DFT results

crystal, symmetry, case, measured, method, theoretical smallest direct gap [eV]
Cd1 S2 Se2 Zn3, Amm2, -, -, HSE06, 2.229
lithium copper bromide Li4CuBr5, R3m, -, -, B3PW91, 3.635
F6 Hg1 Si1, R-3, -, -, HSE06, 5.560
F1 Lu1 Mo1 O4, P-1, -, -, HSE06, 5.598
α-V2O5, Pmmn, -1.5% biaxial strain in the (100) plane, "unstrained V2O5 (Pmmn): smallest direct gap 2.3 eV (powder, diffuse reflectance)", PBEsol0, 4.395
ordered Mg0.5Zn0.5Te, P-4m2, -2.4% uniaxial strain along [001], -, HSE06, 2.424
ilmenite CdSnO3, R-3, +0.75% uniaxial strain along [11-20], "unstrained CdSnO3 (ilmenite, R-3): band gap 3.07 eV", evGW0@r2SCAN, 2.750
magnesium zinc oxide Mg5ZnO6, P-3m1, at 5 GPa, -, DSH, 7.301